DFT results

At the DFT (r2SCAN) level, TlSe-type In0.5Ga0.5Se (+1.5% (110) biaxial strain) shows an average volume per atom of 27 Å3/atom.
According to DFT (PBEsol), Ba3SiS in P3m1 (at 2 GPa) (remark: doubtful) has an average volume per atom of 34 Å3/atom.
When unstrained MgTe (P63mc) is measured, the volume is 32.42 Å³/atom (diffraction). According to MACE-MPA-0+D3(BJ) (machine-learned potential), wurtzite MgTe (+1.5% (0001) biaxial strain) has an average volume per atom of 34 Å3/atom.
At the DFT (PBEsol) level, HfSnO4 in Pnc2 shows an average volume per atom of 12 Å3/atom.
At the DFT (PBEsol) level, Cs2In2Br3Cl3 in Fmm2 shows an average volume per atom of 35 Å3/atom.
According to DFT (PBEsol), ZrSiGe2 in P3m1 has an average volume per atom of 25 Å3/atom.
At the rev-vdW-DF2 level, ordered MoSe1.5Te0.5 in P3m1 (under an applied pressure of 4 GPa) shows an average volume per atom of 20 Å3/atom.
According to DFT (PBEsol), ordered Cd0.5Zn0.5S in P3m1 has an average volume per atom of 22 Å3/atom.